DFT results

Calculations on KCuZnS2 in I-4m2 with HSE06 yield a computed least direct gap of 2.59 eV.

With HSE06, we obtain for BiScF6 in R-3 a computed least direct gap of 6.88 eV.

With r2SCANh, we obtain for RbHIBr in R3m a computed least direct gap of 5.29 eV and a density of 2.63 g/cm³.

With HSE06, we obtain for CsTiF5 in P4/m a computed least direct gap of 6.43 eV.

Calculations on In2S3 in P-3m1 with HSE06 yield a computed least direct gap of 1.62 eV. As measured, In2S3 (β, I41/amd) has a smallest direct gap of 2.03 eV (300 K, optical).

Calculations on RbNaSO4 in Cm with r2SCAN+rVV10 yield a computed least direct gap of 5.76 eV.

Calculations on NaZnP in P6_3/mmc with HSE06 yield a computed least direct gap of 1.86 eV and a density of 3.26 g/cm³.

Calculations on cadmium thiogallate (CdGa2S4) with HSE06 yield a computed least direct gap of 3.30 eV. In the lab, it shows a smallest direct gap of 3.25 eV (thiogallate, 300 K, forbidden transition, optical).

With HSE06, we obtain for RuAsP in P2/m a computed least direct gap of 1.53 eV.

Calculations on Li4ZnAs2 in R3m with HSE06 yield a computed least direct gap of 1.27 eV.

With r2SCAN+rVV10, we obtain for Zn(NH3)CN2 in Cc a computed least direct gap of 3.55 eV.

With HSE06, we obtain for GaPO4 in C2221 a computed least direct gap of 6.62 eV. As measured, GaPO4 (P3121) has a band gap of 7.1 eV.